First-principles data

r2SCAN+rVV10 run on PbFCl-type YOCl finished: atomic volume = 16.7 Å^3/atom; vs measured: volume = 16.75 Å³/atom (diffraction)
rev-vdW-DF2 run on Ge4SSe2Te [Pm] finished: cell length a = 4.469 Å, unit-cell edge length b = 3.914 Å, c-axis lattice parameter = 11.04 Å, theoretical density = 5.232 g/cm^3, ⟨d_NN⟩ = 2.559 Å, conventional-cell β = 90.34 deg
PBEsol run on alpha-Sr finished: atomic volume = 52.0 Å^3/atom; vs measured: volume = 56.32 Å³/atom (diffraction)
PBEsol run on Mg-Ni-In compound MgNi2In [Fm-3m], cell parameters taken from MgAg2In (remark: without LO-TO splitting) finished: highest phonon wavenumber at q = 0 (without LO–TO splitting) = 179 1/cm